Simulation summary

HSE06 gives Cs2Sr2AsBi (P4mm) a calculated largest energy gap near the Fermi level of 1.474 eV and a calculated highest occupied to lowest unoccupied eigenvalue gap of 1.474 eV. HSE06 predicts that a neutral Th vacancy in K2ThAu2Te4 (C2/m) (36-atom cell) has a calculated largest energy gap near the Fermi level of 0.826 eV and a calculated highest occupied to lowest unoccupied eigenvalue gap of 0.000 eV. HSE06 predicts that O substituting for F in KPF6 (R-3) (16.7% O) has a calculated largest energy gap near the Fermi level of 4.408 eV, a calculated highest occupied to lowest unoccupied eigenvalue gap of 3.679 eV, a net spin magnetization integrated over the cell of 1 μB and a highest spin magnetic moment among all atomic sites of 0.757 μB. HSE06 gives NaTl2MnCl6 (I4/m) (remark: doubtful) a calculated largest energy gap near the Fermi level of 1.878 eV. rev-vdW-DF2 predicts that Se_{S} (q = 0) (site 1 of 2) in Se2S (#1) (36-atom cell) has a calculated largest energy gap near the Fermi level of 0.921 eV and a calculated highest occupied to lowest unoccupied eigenvalue gap of 0.921 eV. GW (G0W0@r²SCAN) predicts that GeSiO4 (#47) has a calculated largest energy gap near the Fermi level of 6.028 eV and a calculated highest occupied to lowest unoccupied eigenvalue gap of 6.028 eV. GGA-PBEsol gives O_{F} in PtAgRbF6 (#149) (16.7% O) a calculated largest energy gap near the Fermi level of 1.341 eV and a calculated highest occupied to lowest unoccupied eigenvalue gap of 0.151 eV. vdW-DF3-opt2 gives NbSe2ICl (#2) a calculated largest energy gap near the Fermi level of 0.933 eV and a calculated highest occupied to lowest unoccupied eigenvalue gap of 0.933 eV. HSE06 predicts that SnSb2Te4 (R-3m) has a calculated largest energy gap near the Fermi level of 0.531 eV and a calculated highest occupied to lowest unoccupied eigenvalue gap of 0.531 eV. optB88-vdW predicts that V_{Cr} (q = 0) in AlCrF6 (#163) (48-atom cell) has a calculated largest energy gap near the Fermi level of 1.714 eV and a calculated highest occupied to lowest unoccupied eigenvalue gap of 0.000 eV. HSE06 gives P_{O} in MoO2 (#225) (1 in 32) a calculated largest energy gap near the Fermi level of 2.035 eV, a calculated highest occupied to lowest unoccupied eigenvalue gap of 0.000 eV and a net spin magnetization integrated over the cell of 31 μB. Experimentally, undoped Si3N4 (γ, spinel, Fd-3m) has a band gap of 5.05 eV (direct). DD-PBE0 gives Mg_{Si} (6-fold site) in spinel Si3N4 (16.7% Mg) a calculated largest energy gap near the Fermi level of 2.324 eV, a calculated highest occupied to lowest unoccupied eigenvalue gap of 0.000 eV, a net spin magnetization integrated over the cell of 1.971 μB and a highest spin magnetic moment among all atomic sites of 0.253 μB. r²SCAN gives Zn3Cd2Mg3Se8 (#6) a calculated largest energy gap near the Fermi level of 1.836 eV and a calculated highest occupied to lowest unoccupied eigenvalue gap of 1.836 eV. Measurements on undoped As2Se3 (phase not stated) find an optical gap of 1.78 eV (single crystal, 298 K, photon energy where absorption coefficient is 100 cm-1). HISS predicts that Ir_{As} (3-fold site) in As2Se3 (#12) (1 in 12) has a calculated largest energy gap near the Fermi level of 1.242 eV and a calculated highest occupied to lowest unoccupied eigenvalue gap of 1.242 eV. B1WC gives Co_{Rh} in RhInF6 (#148) (1 in 4) (remark: doubtful) a calculated largest energy gap near the Fermi level of 1.023 eV. r²SCAN+D3(BJ)-ATM predicts that Sc_{Y} in β-Y2Si2O7 (#12) (16.7% Sc) has a calculated largest energy gap near the Fermi level of 5.458 eV and a calculated highest occupied to lowest unoccupied eigenvalue gap of 5.458 eV. Experimentally, undoped Si (adamantine, Fd-3m) has a band gap of 1.12 eV (300 K). HSE06 predicts that Te_{Si} in c-Si (1 in 54) (remark: doubtful: a hybrid seldom loses a moment, so this one has probably kept a false state from its start) has a calculated largest energy gap near the Fermi level of 0.829 eV, a net spin magnetization integrated over the cell of 0.000 μB and a highest spin magnetic moment among all atomic sites of 0.000 μB. Experiment gives undoped Cs2NaBiCl6 (Fm-3m) an optical gap of 3.1 eV (powder, diffuse reflectance). HSE06 gives O substituting for Cl in Cs2NaBiCl6 (Fm-3m) (1 in 18) a calculated largest energy gap near the Fermi level of 3.070 eV, a calculated highest occupied to lowest unoccupied eigenvalue gap of 1.235 eV, a net spin magnetization integrated over the cell of 1 μB and a highest spin magnetic moment among all atomic sites of 0.384 μB. r²SCAN+D3(BJ)-ATM gives V_{Li} (q = 0) in LiNaK2Te2 (#115) (48-atom cell) a calculated largest energy gap near the Fermi level of 2.964 eV and a calculated highest occupied to lowest unoccupied eigenvalue gap of 0.000 eV. HSE06 predicts that N_{O} in Ca2SrTeO6 (#148) (1 in 18) has a calculated largest energy gap near the Fermi level of 2.491 eV, a calculated highest occupied to lowest unoccupied eigenvalue gap of 2.491 eV, a net spin magnetization integrated over the cell of 1 μB and a highest spin magnetic moment among all atomic sites of 0.705 μB. evGW0@r²SCAN gives InAl3AsSb3 (Pm) a calculated largest energy gap near the Fermi level of 0.865 eV and a calculated highest occupied to lowest unoccupied eigenvalue gap of 0.865 eV. HSE06+D3(BJ) predicts that Al_{In} (site 5 of 5) in Ga3In5Se8 (#156) (1 in 15) has a calculated largest energy gap near the Fermi level of 1.273 eV and a calculated highest occupied to lowest unoccupied eigenvalue gap of 1.273 eV. vdW-DF3-opt2 gives Ca4GeSe5 (#79) a calculated largest energy gap near the Fermi level of 2.179 eV and a calculated highest occupied to lowest unoccupied eigenvalue gap of 2.179 eV. HSE06 gives O_{i} (q = 0) in ZnCd5S2Te4 (#1) (24-atom cell) a calculated largest energy gap near the Fermi level of 1.492 eV and a calculated highest occupied to lowest unoccupied eigenvalue gap of 1.492 eV. r²SCAN gives Hf2Cu2Sc2AsS7 (#1) (close pair) a calculated largest energy gap near the Fermi level of 0.226 eV and a calculated highest occupied to lowest unoccupied eigenvalue gap of 0.226 eV. Experiment gives HgO (Pnma) a band gap of 2.19 eV (photoconductivity). r²SCAN+rVV10 predicts that cinnabar-type HgO has a calculated largest energy gap near the Fermi level of 1.566 eV and a calculated highest occupied to lowest unoccupied eigenvalue gap of 1.566 eV. HSE06 gives Cd2SeTe (#156) a calculated largest energy gap near the Fermi level of 1.044 eV and a calculated highest occupied to lowest unoccupied eigenvalue gap of 1.044 eV. HSE06 gives Zn_{Ga} (site 1 of 4) in Al3Ga4As6Sb (#160) (1 in 12) (remark: doubtful) a calculated largest energy gap near the Fermi level of 1.114 eV. DD-RSH-CAM+SOC predicts that Zn7CdS6Se2 (#1) has a calculated largest energy gap near the Fermi level of 3.291 eV and a calculated highest occupied to lowest unoccupied eigenvalue gap of 3.291 eV. WC predicts that As_{O} (5-fold site) in ReCs3O4 (#44) (25% As) has a calculated largest energy gap near the Fermi level of 1.783 eV and a calculated highest occupied to lowest unoccupied eigenvalue gap of 0.000 eV. HSE06 gives a neutral H interstitial in Sc5AlN6 (Cmmm) (24-atom cell) a calculated largest energy gap near the Fermi level of 1.148 eV and a calculated highest occupied to lowest unoccupied eigenvalue gap of 0.000 eV. SCAN0 gives SnSi2Ge3 (#186) (remark: doubtful) a calculated largest energy gap near the Fermi level of 0.758 eV and a calculated highest occupied to lowest unoccupied eigenvalue gap of 0.758 eV.